Simulation summary

InGa4P2As3 (space group R3m, no. 160), Pb_In, 1-in-4 replacement / WC (remark: doubtful: it includes the strain energy of another functional's geometry) / ΔE_sub 1.32 eV
KZnLaH6 (space group P3m1, no. 156) / GGA-PBEsol / unit-cell parameter a 5.175 Å / unit cell dimension c 4.189 Å
TiZrSnSiO8 (space group P-1, no. 2) / optB88-vdW / volume 11.1 Å3/atom
MnCoPtNi (space group Pmm2), (110) surface, 6.4 Å film / SevenNet-0 (machine-learned potential) / surface energy σ 1.27 J/m2
B3 aluminium antimonide / LDA / volume 28.4 Å3/atom; vs experiment: volume 28.86 Å³/atom (diffraction)
Pt2Al3 (space group P-3m1, no. 164), (0001) slab, film 10.5 angstroms in thickness / optB86b-vdW / DOS near EF (about ±0.2 eV) 0.184 states/eV per atom
Sr2FeO3Cl (space group P4/nmm, no. 129), (100) slab, film 7.7 angstroms in thickness / GGA-PBEsol (remark: not the ground state) / magnetic moment per atom 0.62 μB per atom
CrNb2CN2 (space group Immm, no. 71), (001) slab, film 9.2 angstroms in thickness / GGA-PBEsol / calculated bandgap energy 0.00 eV
AgCuIn4 (space group I422, no. 97) / GGA-PBEsol / unit-cell parameter a 6.723 Å / unit cell dimension c 5.417 Å / volumetric mass density 8.556 g cm⁻³ / ⟨dNN⟩ 2.817 Å / average distance between Cu and its 10 nearest neighbours 2.839 Å
Na2ThF6 (space group P-62m, no. 189), neutral V_Na, supercell size: 27 atoms / GGA-PBEsol / net spin magnetisation per cell 1 Bohr magnetons / maximum local spin moment 0.084 Bohr magnetons
cesium sodium indium chloride (space group Fm-3m, no. 225), (110) slab, film 11.1 angstroms in thickness / HSE06@PBE / ionization potential (IP) 7.84 eV
AuCu3-type ScIn3 (space group Pm-3m), (111) surface, 7.7 Å film / revPBE / calculated bandgap energy 0.00 eV
2H-WSSe, nanosheet, 1 monolayer / PET-MAD-S 1.6+D3(BJ) (machine-learned potential) / cleaving energy 0.47 J/m2
lonsdaleite (carbon), (0001) slab, 6.2 Å film with H-terminated surfaces / GGA-PBEsol / CBM depth below vacuum 0.90 eV
WSeTe (space group P-3m1, no. 164), nanosheet, 2-layer-thick film / GLLB-SC / directionally averaged hole effective mass (harmonic mean) 0.518 m_e
GdFeO3-type barium zirconium trisulfide, Cl_S (4-fold site), dopant: Cl, 4.17% / GGA-PBEsol / unit-cell parameter a 7.061 Å / lattice parameter b 9.954 Å / unit cell dimension c 6.929 Å / ⟨d⟩ from the doped site to its 2 NNs 2.671 Å / volume change per atom 0.039 %